DFT results

We ran LDA on Al2PAs (space group P-4m2) and found that its mean atomic volume is 21.4 Å^3/atom.

When Al6As5Sb (space group Pmm2) is calculated with GFN1-xTB (tight binding), the minimum optical phonon frequency ω_min at the Γ point (imaginary modes negative) is -32.94 cm⁻¹.

When Sr₄AsBiO (space group I4mm) is calculated with r2SCAN+D3(BJ)-ATM, the E_form is -1.82 eV atom⁻¹.

When V₃Mn₂Fe (space group P4/mmm) is calculated with PBEsol+DMFT, the max. long-lived d moment (PM state) is 0.539 μB, the instantaneous d-shell moment (maximum over sites) is 1.844 μB and the quasiparticle mass enhancement is 1.484.

When PbMn₂I₆ (space group C2/m) is calculated with TASK, the net spin moment is 1.11 μB per atom.

When TiVBr₆ (space group P-31m) is calculated with HSE06+D3(BJ), the net spin moment is 0.00 μB per atom.

We ran PBEsol on YNi2Si2 (space group I4/mmm) (+2% biaxial strain in the (110) plane, other dimensions held) and found that its minimum optical phonon frequency ω_min at the Γ point (imaginary modes negative) is 127.2 cm⁻¹.

When Ag₂AuIn (space group F-43m) is calculated with HSE06 (remark: doubtful), the Fermi velocity averaged over the Fermi surface is 15.30 10⁵ m/s.

When Nb₃CN₂ (space group I4/mmm) is calculated with PET-OMAD-S (machine-learned potential), the mean atomic volume is 10.8 Å^3/atom.

When HgO2 (space group Pa-3) (at 5 GPa) is calculated with r2SCAN, the density of electronic states g(E) within roughly 0.4 eV on either side of the Fermi level is 0.192 states/eV per atom.

We ran HSE06 on Y₂ZrAs₃ (space group I4/mmm) and found that its theoretical energy gap is 0.00 eV.

We ran PBEsol on Mg₂Sn₄S₅Se (space group Pmm2) and found that its minimum optical phonon frequency ω_min at the Γ point (imaginary modes negative) is -56.16 cm⁻¹.

We ran HSE06 on Na₃Sr₃AsSb₂ (space group P-62m) and found that its mean atomic volume is 30.5 Å^3/atom.

When InGaAl2Sb2As2 (space group Cm) is calculated with PET-MAD-S 1.6 (machine-learned potential) (remark: without LO-TO splitting), the highest Γ-point phonon frequency is 337 cm⁻¹.

In experiments on unstrained ZnTe (F-43m), the band gap is 2.26 eV. When zinc-blende ZnTe (uniaxial ε_[111] = +1.5%, ε⊥ = 0) is calculated with CAM-B3LYP, the theoretical Eg (direct) is 4.612 eV.

We ran HSE06 on In₂Ga₃P₂As₃ (space group Imm2) and found that its E_form is -0.40 eV atom⁻¹.

We ran Stillinger-Weber (force field) on Cd₆SeS₃Te₂ (space group C2) (shear strain of +2.4% between the [100] and [010] directions) (remark: without LO-TO splitting) and found that its highest Γ-point phonon frequency is 366 cm⁻¹.

When YZnP (space group P-6m2) is calculated with HSE06, the density of electronic states g(E) within roughly 0.2 eV on either side of the Fermi level is 0.094 states/eV per atom, the shear modulus (VRH average) is 54.43 GPa, the isotropic Young's modulus in the Voigt–Reuss–Hill (VRH) scheme is 136.3 GPa, the elastic stiffness coefficient c11 is 164.8 GPa, the elastic stiffness coefficient c12 is 77.00 GPa and the elastic stiffness coefficient c13 is 56.20 GPa.

When Nb₂AlC (space group R3m) (at the lattice parameters of Nb₂GaC) is calculated with r2SCAN, the density of electronic states g(E) within roughly 0.2 eV on either side of the Fermi level is 0.367 states/eV per atom and the Fermi velocity averaged over the Fermi surface is 5.119 10⁵ m/s.

When NaLi₃Sr₂S₄ (space group Cm) is calculated with PBEsol, the hole eff. mass (directional harmonic avg.) is 0.711 mₑ, the shear modulus (VRH average) is 27.25 GPa, the isotropic Young's modulus in the Voigt–Reuss–Hill (VRH) scheme is 67.74 GPa, the isotropic Poisson ratio (VRH) is 0.243 and the longitudinal wave speed cL in a polycrystal is 5.412 km s⁻¹.

When LaCu₂AsP (space group I4mm) is calculated with r2SCAN, the E_form is -0.80 eV atom⁻¹.

When LaYBi (space group Fmmm) is calculated with HSE06, the theoretical energy gap is 0.00 eV.

We ran PBEsol+SOC on PtAu₂ (space group P-3m1) (remark: without LO-TO splitting) and found that its highest Γ-point phonon frequency is 151 cm⁻¹.

We ran PBEsol on In₂AlGaTe₄ (space group C2) and found that its shear modulus (VRH average) is 7.21 GPa, its isotropic Young's modulus in the Voigt–Reuss–Hill (VRH) scheme is 16.86 GPa, its isotropic Poisson ratio (VRH) is 0.169, its longitudinal wave speed cL in a polycrystal is 1.831 km s⁻¹, its polycrystalline shear wave velocity is 1.156 km s⁻¹ and its θD from the mean sound velocity is 119.0 K.

We ran TPSS on ordered Hf₀.₅Zr₀.₅Mo (space group P4/mmm) (at the lattice parameters of HfTaMo₂) and found that its density of electronic states g(E) within roughly 0.2 eV on either side of the Fermi level is 1.533 states/eV per atom and its Fermi velocity averaged over the Fermi surface is 4.211 10⁵ m/s.

When TiNbGa₂As₂ (space group P4mm) (at the lattice parameters of TiNbSi₂As₂) is calculated with r2SCAN, the density of electronic states g(E) within roughly 0.2 eV on either side of the Fermi level is 0.426 states/eV per atom.

We ran vdW-DF-cx+U on LiFeTi₂O₆ (space group R3) (remark: not the ground state; doubtful) and found that its average electron effective mass is 3.44 mₑ.

We ran PET-MAD-S 1.6 (machine-learned potential) on InGa₄P₂Sb₃ (space group R3m) (P = 4 GPa) and found that its mean atomic volume is 24.9 Å^3/atom.

When CsVI₆ (space group C2/m) is calculated with r2SCAN (remark: doubtful: it relaxed to a cell whose proportions differ from the given one's by over 8%), the mean atomic volume is 43.6 Å^3/atom.

We ran PBEsol on Hf₂GaC (space group R-3m) (at the lattice parameters of Ti₂GaC) and found that its density of electronic states g(E) within roughly 0.2 eV on either side of the Fermi level is 0.332 states/eV per atom, its Fermi velocity averaged over the Fermi surface is 5.576 10⁵ m/s, its unscreened plasma energy averaged over polarisation directions is 4.929 eV, its in-plane Drude plasma frequency is 5.415 eV, its c-axis unscreened plasma energy is 3.773 eV and its orientation-averaged ρλ product is 13.11 10⁻¹⁶ Ω m².

When In₄Al₂P₃Sb₃ (space group P3m1) is calculated with HSE06, the theoretical Eg (direct) is 0.155 eV.

When Ga5PBi3Sb (space group Imm2) is calculated with PET-OMat-S (machine-learned potential) (remark: without LO-TO splitting), the highest Γ-point phonon frequency is 275 cm⁻¹.